Calculated properties

Calculations on CuAu-I Ga0.5Al0.5As ((001) biaxial strain, ε = +2%) with GGA-PBE yield a V/N of 24.2 Å³ per atom.
Calculations on Mo3 Nb3 Ti2 (space group No. 25) with r²SCAN yield a V/N of 16.6 Å³ per atom.
Calculations on Mg2Nd5Ni2In2 (space group Pbam) with GGA-PBE yield a V/N of 25.8 Å³ per atom.
Calculations on Cd1 Co1 Cr4 O8 (space group No. 216) with r²SCAN (remark: not the ground state) yield a V/N of 11.0 Å³ per atom.
With GGA-PBEsol, we obtain for O5 Rb1 V2 (space group No. 59) a V/N of 15.4 Å³ per atom.
With GGA-PBEsol, we obtain for Ni3AgIn6 (space group P3m1) (-1.2% biaxial strain in the (11-20) plane) a V/N of 18.1 Å³ per atom.
Calculations on Ag1 P2 (space group No. 14) with SevenNet-0 (machine-learned potential) yield a V/N of 18.8 Å³ per atom. In the lab, it shows a volume of 18.76 Å³/atom (diffraction).
Calculations on B4 Eu2 Mn5 (space group No. 69) with PBE+U yield a V/N of 13.2 Å³ per atom.
With PET-OMat-S (machine-learned potential), we obtain for BaVSb2 (space group I4/mmm) a V/N of 29.7 Å³ per atom.
Calculations on ZrTi3O8 (space group C222) (+3% biaxial strain in the (010) plane) with GGA-PBE yield a V/N of 12.7 Å³ per atom.
With rev-vdW-DF2, we obtain for Hf1 Se2 (space group No. 205) a V/N of 23.9 Å³ per atom.
With GFN1-xTB (tight binding), we obtain for As2 In7 P5 (space group No. 5) (52% unlike-species pairs, C2 ordering) a V/N of 27.0 Å³ per atom.